Computed values

NiAl (100) (#12), film 10.7 angstroms in thickness | PBEsol | vacuum work function: 4.5 eV; vs measured: NiAl (Pm-3m): work function 4.8 eV (single crystal, (110) face)
HfZr5N6 (#12) | PBEsol (remark: without LO-TO splitting) | highest optical phonon frequency at Γ: 510 1/cm
epsilon-TaN (10-10) (#189), film 16.5 angstroms in thickness | PET-OMAD-S (machine-learned potential) | surface formation energy: 2.5 J m-2
Tl2Te5 (#87) | MACE-MPA-0 (machine-learned potential) | formation energy from the elements: -0.1 eV/atom
PtCu2 (P-3m1), (11-20) surface, 6.7 Å film | PBE | ⟨d_NN⟩: 2.519 Å | film thickness measured between the outermost atomic centers: 5.273 Å | minimum distance between any two atoms: 2.462 Å
θ-Al2O3 (001) (#12), film 10.9 angstroms in thickness | PBE+D4 | electron affinity χ: 3.7 eV; vs measured: Al2O3 (phase not stated): electron affinity 1.92 eV
TiP-type ZrAs (11-20) (#194), film 9.5 angstroms in thickness | r2SCAN | electronic DOS in a window of about ±0.2 eV centered on the Fermi energy: 0.529 states/eV per atom
CuAu7 (#225) | optB88-vdW | electronic DOS in a window of about ±0.4 eV centered on the Fermi energy: 0.301 states/eV per atom
In2GaAs2Sb (11-20) (#156), film 4.3 angstroms in thickness | PBE (remark: doubtful: it includes the strain energy of another functional's geometry) | surface formation energy: 0.3 J m-2
Ta5Ge3 (#69), neutral tantalum vacancy (11-fold site), supercell size: 32 atoms | AM05 | electronic DOS in a window of about ±0.4 eV centered on the Fermi energy: 0.364 states/eV per atom
GaTeCl (#58) | PBE+D3(BJ) | unit-cell edge length a: 5.822 Å | lattice constant b: 14.22 Å | length of lattice vector c: 4.096 Å; vs measured: a = 5.852, b = 14.466, c = 4.082 Å (diffraction, on the paper's own axes)
LiBr (I4/mmm), S substituting for Br, under +2% of biaxial strain in the (001) plane, 1 in 16 | PBE | ΔE_sub: 2.7 eV
CoPtNi (010) (#44), film 7.3 angstroms in thickness | EAM (force field) | surface formation energy: 2.4 J m-2
Ta (Im-3m), (001) surface, 10.0 Å film | PBE | vacuum work function: 3.8 eV; vs measured: work function 4.15 eV (single crystal, (001) face)
ordered Sr0.5Ca0.5Cd (#225) | revPBE | formation energy from the elements: -0.3 eV/atom
2H-WSSe, freestanding sheet, 2-layer slab | PBE+D3(BJ) | calculated direct gap E_g,dir: 1.211 eV; vs measured: WSSe (alloy, P63/mmc): optical gap 1.77 eV (1 layer, micro-photoluminescence peak)
ordered Zr0.5Ti0.5Si (#31), substitutional germanium impurity at the silicon site (next to 2 Si, 4 Ti and 3 Zr), 1 of 16 replaced | PBE (remark: doubtful: it includes the strain energy of another functional's geometry) | ΔE_sub: 0.4 eV
PbMgSeTe (#160), neutral tellurium on the lead site, supercell size: 28 atoms | r2SCAN | average nearest-neighbor outward relaxation at the defect site: 0.047 Å | maximum host-atom displacement: 0.455 Å
Li, (110) slab, ca. 10 Å thick, outermost lithium exchanged for sodium | r2SCAN | vacuum work function: 3.2 eV
VOCl (#59), freestanding sheet, 1 ML | r²SCAN+D3(BJ) | calculated band gap: 0.2 eV; vs measured: VOCl (Pmmn): optical gap 2.1 eV (roughly, at an unstated temperature, by optical absorption, on thin flakes)
Nb2Mo3 (#12) | PBEsol | Debye temperature from elastic constants: 416.7 K; vs measured: Nb0.4Mo0.6 (alloy, bcc, Im-3m): Debye temperature 429 K (calorimetric)
FeB (110) (#141), film 4.1 angstroms in thickness | PBEsol | magnetic moment per atom: 0.7 μ_B/atom
TaS2 (#166), freestanding sheet, 2-layer slab | rSCAN (remark: doubtful: it includes the strain energy of another functional's geometry) | cleavage energy E_cl: 0.0 J m-2
delafossite AgCrO2 (10-10) (#166), film 4.4 angstroms in thickness | optB88-vdW (remark: not the ground state) | vacuum work function: 4.6 eV